According to PET-MAD-S 1.6 (machine-learned potential), TaIrP (Pnma) (remark: without LO-TO splitting) has a top zone-centre optical mode of 418 cm⁻¹. At the MACE-MPA-0+D3(BJ) (machine-learned potential) level, Cl₃OP (Pmn2₁, #31) (remark: doubtful: it relaxed to a cell whose proportions differ from the given one's by over 8%; without LO-TO splitting) shows a top zone-centre optical mode of 1195 cm⁻¹. According to SevenNet-0 (machine-learned potential), AgHgLa₄Ni₈Sb₆ (I4̄2m, #121) (remark: without LO-TO splitting) has a top zone-centre optical mode of 228 cm⁻¹. At the PET-OMAD-S (machine-learned potential) level, C₂GaMo₃ (P6₃/mmc, #194) (remark: without LO-TO splitting) shows a top zone-centre optical mode of 662 cm⁻¹. At the HSE06 level, Co₄Ga₃Mg (P4/mmm, #123) (remark: without LO-TO splitting) shows a top zone-centre optical mode of 367 cm⁻¹. At the r²SCAN level, Ag₂LiNbSe₄ (P4̄2m, #111) (remark: without LO-TO splitting) shows a top zone-centre optical mode of 398 cm⁻¹. At the SevenNet-0 (machine-learned potential) level, CaLi₂Nb₂O₇ (I4/mmm, #139) (remark: without LO-TO splitting) shows a top zone-centre optical mode of 756 cm⁻¹. According to PET-OMAD-S+D3(BJ) (machine-learned potential), C₆H₄BCl₃N₂Se (C2/m, #12) (external pressure of 4.5 GPa) (remark: without LO-TO splitting) has a top zone-centre optical mode of 3202 cm⁻¹. According to PET-OMat-S (machine-learned potential), LiNaNb₂Te₄ (P3̄m1, #164) (remark: without LO-TO splitting) has a top zone-centre optical mode of 263 cm⁻¹. According to vdW-DF-cx, PbZn2O3 (Immm) (remark: without LO-TO splitting) has a top zone-centre optical mode of 523 cm⁻¹. At the r²SCAN+D3(BJ) level, alpha-F₂Kr (external pressure of 4 GPa) (remark: without LO-TO splitting) shows a top zone-centre optical mode of 500 cm⁻¹. According to LDA, VNi (Pm-3m) (remark: doubtful; without LO-TO splitting) has a top zone-centre optical mode of 148 cm⁻¹. At the PBEsol level, Al₂Rh₅U (I4/mmm, #139) (remark: without LO-TO splitting) shows a top zone-centre optical mode of 359 cm⁻¹. According to r²SCAN, FeMn₃Ni₄ (P4/mmm, #123) (remark: without LO-TO splitting) has a top zone-centre optical mode of 272 cm⁻¹. According to PBEsol, C₂CaMgN₄ (R3̄m, #166) (remark: without LO-TO splitting) has a top zone-centre optical mode of 2246 cm⁻¹. According to rVV10, C₆H₁₄O₅ (C2, #5) (remark: without LO-TO splitting) has a top zone-centre optical mode of 3256 cm⁻¹. At the PBEsol level, Pd2CuSn (P4/mmm) (on the lattice of Pd2AgSn) (remark: without LO-TO splitting) shows a top zone-centre optical mode of 175 cm⁻¹. At the PET-OMat-S (machine-learned potential) level, CaCoGe₂Ni (I4̄m2, #119) (remark: without LO-TO splitting) shows a top zone-centre optical mode of 262 cm⁻¹. At the PET-MAD-S 1.6 (machine-learned potential) level, MoPd4 (I4/mmm) (remark: without LO-TO splitting) shows a top zone-centre optical mode of 238 cm⁻¹. At the vdW-DF2 level, MoTa₄Ti (F4̄3m, #216) (remark: without LO-TO splitting) shows a top zone-centre optical mode of 262 cm⁻¹. At the PET-MAD-S 1.6 (machine-learned potential) level, CdCu₂SnTe₄ (Pmm2, #25) (remark: without LO-TO splitting) shows a top zone-centre optical mode of 185 cm⁻¹. In experiments on CdCu2SnTe4 (I-42m), the highest zone-centre phonon is 196 cm⁻¹ (powder, Raman). According to MACE-MPA-0 (machine-learned potential), BaIr2Cd5 (Immm) (remark: without LO-TO splitting) has a top zone-centre optical mode of 192 cm⁻¹. At the HSE06 level, CoMgPb (P4/nmm, #129) (remark: without LO-TO splitting) shows a top zone-centre optical mode of 266 cm⁻¹. According to EAM (force field), TaMo6 (Fmmm) (remark: without LO-TO splitting) has a top zone-centre optical mode of 281 cm⁻¹.